Computed values

compound; space group; case; theory; remark; result; measured
Au3CdPb; #156; -1.5% uniaxial deformation along [11-20]; PBEsol; -; atomic volume 21 Å3/atom; -
AgPd; P3m1; +2.4% biaxial strain in the (11-20) plane; PBE; -; atomic volume 17 Å3/atom; -
Ag3In; #164; biaxial ε∥ = -1.2%, (0001) plane; LDA; doubtful; Fermi velocity averaged over the Fermi surface 11.92 10⁵ m/s; -
cubic K2SeBr6; #225; -; revPBE; -; atomic volume 37 Å3/atom; volume 30.91 Å³/atom (diffraction)
CaLu2ZrCu4; R-3m; -; PBE; -; formation energy from the elements -0.2 eV atom⁻¹; -
Pb2RuSnO6; #123; -; PBE; -; magnetic moment per atom 0.2 μB/atom; -
ScBi2FeO6; #146; +2.4% uniaxial deformation along [0001]; PBEsol; -; magnetic moment per atom 0.5 μB/atom; -
Hf3SSe3Te2; -; two-dimensional structure; optB88-vdW; doubtful; conduction band minimum below the vacuum level 4.9 eV; -
WZ AlAs; -; -; PBE; -; "mass density 3.593 g/cm³; mean distance to the closest neighbouring atom 2.480 angstrom; unit cell dimension a 4.045 angstrom; lattice constant c 6.648 angstrom; mean bond length between the As site and its 4 nearest neighbours 2.482 angstrom"; AlAs (zincblende, F-43m): density 3.76 g/cm³
WMoS2Se2; #187; biaxial ε∥ = -3%, (0001) plane; PBE+D3(BJ); without LO-TO splitting; top zone-centre optical mode 438 1/cm; -
H3OF; -; two-dimensional structure; PBE; -; calculated lowest direct band-gap energy E_dir 7.062 eV; -
MgSnN2; #166; -; PET-OMat-S+D3(BJ) (machine-learned potential); -; "Hill-averaged shear modulus GH 119.9 GPa; E_Hill 289.6 GPa; elastic stiffness coefficient c11 375.4 GPa; elastic stiffness coefficient c12 97.31 GPa; elastic stiffness coefficient c13 55.49 GPa; elastic stiffness coefficient c33 326.1 GPa"; -
ZrO2; Pca21; -; MACE-MPA-0 (machine-learned potential); -; atomic volume 12 Å3/atom; volume 11.28 Å³/atom (diffraction)
Sr2ZrRuO6; #123; -; r2SCAN; not the ground state; formation energy from the elements -2.8 eV atom⁻¹; -
Al3As2Sb; I-4m2; Imm2 order; PBEsol+D3; doubtful: it includes the strain energy of another functional's geometry; energy relative to the I-4m2 ordering -0.085 meV atom⁻¹; -
ordered In0.6Ga0.4As; #160; biaxial ε∥ = -0.8%, (11-20) plane; LDA; -; atomic volume 25 Å3/atom; -
ordered W0.25Mo0.75O3; #6; -; PBE; -; electron effective mass m* 0.87 mₑ; -
Ti3Co3GeSi2; #189; -; PET-OMat-S (machine-learned potential); -; formation energy from the elements -0.7 eV atom⁻¹; -
TaReS3Se; #156; -; PBEsol; doubtful: it includes the strain energy of another functional's geometry; formation energy from the elements -0.7 eV atom⁻¹; -
InGaZnO4; #160; -1.5% uniaxial deformation along [0001]; PBEsol; -; average transverse strain 0.505 %; -
InGa3Te2Se2; #156; external pressure of 4 GPa; HSE06; -; calculated band gap 0.8 eV; -
MgCd4ZnS6; #156; biaxial ε∥ = +1.2%, (10-10) plane; PBEsol; -; "hole effective mass (harmonic mean over directions) 0.440 mₑ; strain energy 1.637 meV atom⁻¹; average in-plane normal stress (+ tensile, − compressive) 1.051 GPa"; -
ZnGeN2; #160; -; PBE+D3; -; formation energy from the elements -0.1 eV atom⁻¹; -
PbSi2CGe2; #156; biaxially strained by +1.6% in the (0001) plane, cell otherwise fixed; vdW-DF-C09; -; calculated band gap 0.0 eV; -